Calculations on YPtSb (F-43m) (-0.75% uniaxial strain along [111]) with r2SCAN meta-GGA yield a theoretical VBM–CBM gap of 0.4 eV. Measurements on unstrained YPtSb (F-43m) find a band gap of 0.16 eV (high-temperature resistivity).
Calculations on HfRuRhGa (F-43m) (+4.5% biaxial strain in the (001) plane, other dimensions held) with DFT (PBEsol) yield a lowest zone-center optical phonon frequency (negative if imaginary) of 136.7 cm-1.
With LAK, we obtain for Sr8RuIr3 (Pm-3m) (+2% uniaxial strain along [111]) an electronic density of states near the Fermi level (within about 0.4 eV) of 0.766 states/eV per atom, a ΔE vs. the undeformed cell of 0.718 meV/atom and a uniaxial stress (tension positive) of 0.394 GPa.
With DFT (PBEsol), we obtain for KGaGeSe3S (P1) an average volume per atom of 28 Å³/atom.
Calculations on ICl (P2_1/c) with DD-PBE0 yield a theoretical VBM–CBM gap of 2.6 eV.
Calculations on NbTa2Mo (Fm-3m) with PET-MAD-S 1.6 (machine-learned potential) yield an average volume per atom of 17 Å³/atom.
Calculations on BSi2As (I-42d) (at 1.5 GPa) with r2SCAN meta-GGA (remark: without LO-TO splitting) yield a highest phonon wavenumber at q = 0 (without LO–TO splitting) of 767 cm-1.
With DFT (PBEsol), we obtain for Rb2PdS2 (Immm) (+0.5% uniaxial strain along [100]) (remark: without LO-TO splitting) a highest phonon wavenumber at q = 0 (without LO–TO splitting) of 318 cm-1.